DFT results

According to EAM (force field), Au3Mg in No. 221 has a bulk modulus B0 of 130 GPa.
According to GFN1-xTB (tight binding), Al5NP3As in No. 8 has a bulk modulus B0 of 71 GPa.
At the MACE-MPA-0 (machine-learned potential) level, W4CoP in No. 124 shows a bulk modulus B0 of 276 GPa.
At the PET-OMat-S (machine-learned potential) level, La2FeAlO6 in No. 225 (remark: not the ground state) shows a bulk modulus B0 of 165 GPa.
At the SevenNet-l3i5 (machine-learned potential) level, In2GaAlO6 in P-6m2 shows a bulk modulus B0 of 171 GPa.
According to revPBE+D3, rhombohedral antimony(III) selenide in No. 166 has a bulk modulus B0 of 33 GPa. Experimentally, Sb2Se3 (Pnma) has a bulk modulus of 30 GPa (powder, pressure-volume equation of state).
According to rev-vdW-DF2, ordered W0.5Mo0.5Te2 in No. 187 has a bulk modulus B0 of 40 GPa.
According to MACE-MPA-0 (machine-learned potential), cubic perovskite lead zirconium oxide has a bulk modulus B0 of 160 GPa. When PbZrO3 (Pbam) is measured, the bulk modulus is 102 GPa.
According to PET-OMAD-S (machine-learned potential), Ge3Si3N8 in R-3m has a bulk modulus B0 of 268 GPa.
According to PET-OMAD-S (machine-learned potential), Al6P5N in No. 157 has a bulk modulus B0 of 94 GPa.
At the PET-MAD-S 1.6 (machine-learned potential) level, hcp iridium shows a bulk modulus B0 of 280 GPa. Experiment gives Ir (fcc, Fm-3m) a bulk modulus of 360 GPa (300 K, synchrotron powder XRD in diamond-anvil cell).
According to r²SCAN, ordered Sr0.5Ca0.5O in No. 123 has a bulk modulus B0 of 103 GPa.
At the PBEsol level, YLi2B2C in I4/mmm shows a bulk modulus B0 of 82 GPa.
At the PET-MAD-S 1.6 (machine-learned potential) level, ZrAl in P4/mmm shows a bulk modulus B0 of 104 GPa.
According to PBE, YScGe in No. 139 has a bulk modulus B0 of 72 GPa.
According to SevenNet-l3i5 (machine-learned potential), MgCdSn2O6 in No. 146 has a bulk modulus B0 of 132 GPa.
According to MACE-MPA-0 (machine-learned potential), ZrV3N4 in Pm-3m (on the lattice of Hf3ZrN4) has a bulk modulus B0 of 95 GPa.
According to MACE-MPA-0 (machine-learned potential), Co3Ni2Si10 in No. 12 has a bulk modulus B0 of 189 GPa.
According to LDA, hexagonal CdH2O2 has a bulk modulus B0 of 65 GPa. Experiment gives it a bulk modulus of 37.6 GPa (powder, 300 K, X-ray diffraction in a diamond anvil cell).
At the PBE level, K2MgSnF6 in No. 12 shows a bulk modulus B0 of 41 GPa.
At the MACE-MPA-0 (machine-learned potential) level, MoNi in No. 166 (remark: doubtful: the cell is unstable against strain in DFT) shows a bulk modulus B0 of 210 GPa.
At the PET-OMAD-S (machine-learned potential) level, Au6GaSb in No. 25 (remark: doubtful: it relaxed to a cell whose proportions differ from the given one's by over 8%) shows a bulk modulus B0 of 123 GPa.
At the LDA level, GaBP2 in No. 187 shows a bulk modulus B0 of 58 GPa.
At the PET-OMAD-S (machine-learned potential) level, PbWS4 in I41/a shows a bulk modulus B0 of 41 GPa.
According to MACE-MPA-0 (machine-learned potential), CdZnMn4O8 in No. 22 (remark: doubtful) has a bulk modulus B0 of 125 GPa.
According to MACE-MPA-0 (machine-learned potential), HfTa3C2P2 in P3m1 has a bulk modulus B0 of 228 GPa.
According to PBE, Ag in Fm-3m has a bulk modulus B0 of 91 GPa. Measurements on it find a bulk modulus of 104 GPa (fcc, 293 K, adiabatic).
At the PBEsol level, BaAlGa in No. 187 shows a bulk modulus B0 of 40 GPa.
At the EAM (force field) level, FeCu in No. 166 shows a bulk modulus B0 of 134 GPa.
According to MACE-MPA-0 (machine-learned potential), Li2AgBi in No. 63 has a bulk modulus B0 of 29 GPa.
According to r²SCAN, cinnabar mercury(II) telluride has a bulk modulus B0 of 13 GPa. In experiments on HgTe (cubic ZnS type, F-43m), the bulk modulus is 44 GPa (mean cation polyhedral modulus, equals crystal's by symmetry).
According to PBE+D3, trigonal Te in P3221 has a bulk modulus B0 of 31 GPa. As measured, it has a bulk modulus of 19.4 GPa (trigonal chain structure, high-pressure x-ray diffraction).